Calculated properties

r2SCAN predicts that orthorhombic TaPt3 (Pmmn, No. 59) has an enthalpy of formation of -0.8 eV atom⁻¹.
r²SCAN+rVV10 predicts that Cd5TeS4 (I-4) has an enthalpy of formation of -0.7 eV atom⁻¹.
r2SCAN predicts that BaTaO3 (P63/mmc) has an enthalpy of formation of -3.1 eV atom⁻¹.
r2SCAN predicts that alpha-Nb2C (Pnma, No. 62) has an enthalpy of formation of -0.6 eV atom⁻¹. Experiment gives Nb2C (Mo2C type, hexagonal, P63/mmc) a formation enthalpy of -190 kJ/mol (298 K).
r²SCAN+U predicts that tetragonal Li2CeMnO4 (I-4m2, No. 119) has an enthalpy of formation of -2.6 eV atom⁻¹.
r2SCAN gives Ni2Ga2Si (P-3m1) an enthalpy of formation of -0.4 eV atom⁻¹.
HSE06 gives rhombohedral LiFeGeO4 (R3, No. 146) an enthalpy of formation of -1.9 eV atom⁻¹.
r2SCAN gives SrRh2H7 (Cmmm) an enthalpy of formation of -0.4 eV atom⁻¹.
r2SCAN predicts that alpha-Li3BN2 has an enthalpy of formation of -1.0 eV atom⁻¹. Experimentally, Li3BN2 (P42/mnm) has a formation enthalpy of -534.5 kJ/mol (high-temperature oxide melt drop solution calorimetry).
r2SCAN predicts that Co3Ni2 (R-3m) has an enthalpy of formation of 0.0 eV atom⁻¹.
r²SCAN+U+rVV10 predicts that n = 3 Ruddlesden–Popper Sr4Ti3O10 has an enthalpy of formation of -3.4 eV atom⁻¹.
rev-vdW-DF2 predicts that alpha-GeSe (Pnma, No. 62) (spin-restricted) has an enthalpy of formation of -0.2 eV atom⁻¹. In the lab, GeSe (Pnma) shows a formation enthalpy of -50.3 kJ/mol (298.15 K, fluorine combustion calorimetry).
HSE06+D3 gives orthorhombic Ge3C6O6N2H14 (P21212, No. 18) an enthalpy of formation of -0.7 eV atom⁻¹.
r²SCAN+U predicts that ilmenite-type NiMnO3 has an enthalpy of formation of -1.7 eV atom⁻¹.
r2SCAN predicts that orthorhombic WCoB (Pnma, No. 62) has an enthalpy of formation of -0.4 eV atom⁻¹.
r2SCAN predicts that rhombohedral La4Ni3Pb4 (R3, No. 146) has an enthalpy of formation of -0.4 eV atom⁻¹.